DFT results

Sr4MgSiTe2Se (P63/mmc)
functional: DFT (r2SCAN)
cell volume per atom: 32.6 Å^3/atom

Li2WO4 (P-1)
functional: DFT (r2SCAN)
cell volume per atom: 12.3 Å^3/atom
experimental value: Li2WO4 (C2/c): volume 10.36 Å³/atom (diffraction)